DFT results

Experiment gives ITl (Pm-3m) a volume of 36.99 Å³/atom (diffraction). r2SCAN+rVV10 gives monoclinic ITl in P21/m, monoclinic a mean atomic volume of 38 A^3/atom. DFT (PBEsol) gives Ti4CN2 in I-4m2 a mean atomic volume of 11 A^3/atom. r2SCAN meta-GGA gives Lu10CuAu in I4/mmm (+2.4% uniaxial strain along [001]) a mean atomic volume of 27 A^3/atom. DFT (PBEsol) predicts that NaLi2KI4 in I-42m has a mean atomic volume of 40 A^3/atom. vdW-DF2 predicts that trigonal Hf2SSe7Ti2 in P3m1, trigonal (biaxially strained by +2% in the (0001) plane) has a mean atomic volume of 27 A^3/atom. r2SCAN meta-GGA gives anti-K2NiF4-type Ca4OP2 a mean atomic volume of 22 A^3/atom. HSE06 hybrid DFT predicts that tetragonal AgCaO4P in I-4, tetragonal has a mean atomic volume of 17 A^3/atom. r2SCAN+SOC predicts that hexagonal AuGeZr in P-6m2, hexagonal has a mean atomic volume of 18 A^3/atom.